Simulation summary

cubic GaO3Sc [Pm-3m]
functional: DFT-PBEsol
remark: without LO-TO splitting
maximum zone-center phonon frequency (no LO-TO splitting): 792 cm⁻¹

tetragonal CuNd2O4 [I4/mmm]
functional: PW91
density of electronic states g(E) within roughly 0.2 eV on either side of the Fermi level: 0.764 states/eV per atom
DOS spin polarization near EF: 90.38 %
largest atomic spin magnetic moment: 2.842 μ_B
experimental value: ordered moment = 1.3 μB (for Nd, roughly, at 0.4 K, by neutron scattering, on a single crystal)

orthorhombic O6Si2Sn [C222], at 2.5 GPa
functional: DFT-r2SCAN
atomic volume: 16 Å³ per atom

monoclinic ordered In0.875Al0.125P0.25As0.75 [Pm], at 2 GPa
functional: DFT (LDA)
calculated direct gap Eg,dir: 0.199 eV

B32 LiZn
functional: DFT-PBE
calculated density: 4.085 g/cc
avg. NN distance rNN: 2.673 Å
a: 6.172 Å
average Zn-site bond length (8 nearest neighbors): 2.673 Å
experimental value: a = 6.221 Å (NaTl type (B32))

orthorhombic LiNbOS [Imm2]
functional: DFT-PBEsol
remark: doubtful: it includes the strain energy of another functional's geometry
enthalpy of formation: -1.6 eV per atom

rhombohedral ordered Sc0.75Al0.25N [R-3m]
functional: DFT-PBE
atomic volume: 11 Å³ per atom

monoclinic Mo3S6Se2V [Pm]
functional: GFN1-xTB (tight binding)
remark: doubtful: it relaxed to a cell whose proportions differ from the given one's by over 8%
minimum optical phonon frequency ω_min at the Γ point (imaginary modes negative): 11.65 cm⁻¹

TiPd2Cd [P4/mmm]
functional: MACE-MPA-0 (machine-learned potential)
enthalpy of formation: -0.5 eV per atom

CdHgSe2 [P-4m2], -0.5% biaxial strain in the (001) plane
functional: DFT-PBEsol
minimum optical phonon frequency ω_min at the Γ point (imaginary modes negative): 25.24 cm⁻¹

tetragonal HfS2 [P42/nmc]
functional: DFT-PBE
remark: without LO-TO splitting
maximum zone-center phonon frequency (no LO-TO splitting): 375 cm⁻¹
experimental value: HfS2 (1T, P-3m1): highest zone-centre phonon = 337.4 cm⁻¹ (single crystal, 300 K, Raman scattering)

LiCs3BrICl2 [P4/mmm]
functional: DFT-PBEsol
calculated density: 3.328 g/cc
avg. NN distance rNN: 3.354 Å
a: 7.129 Å
length of lattice vector c: 6.708 Å
average Li-site bond length (6 nearest neighbors): 3.494 Å

Ge3Sn3N8 [R-3m], -1% biaxial strain in the (11-20) plane
functional: HSE06@PBE
calculated band gap: 1.7 eV

orthorhombic Ge2N2O [Cmc21], -1.5% [001] uniaxial strain
functional: PBE0@PBE
calculated band gap: 5.1 eV

hexagonal ordered In0.5Ga0.5Se [P-6m2]
functional: PET-OMAD-S+D3(BJ) (machine-learned potential)
atomic volume: 25 Å³ per atom

monoclinic BaEuS4Sn [P21/c]
functional: PBE+U
atomic volume: 28 Å³ per atom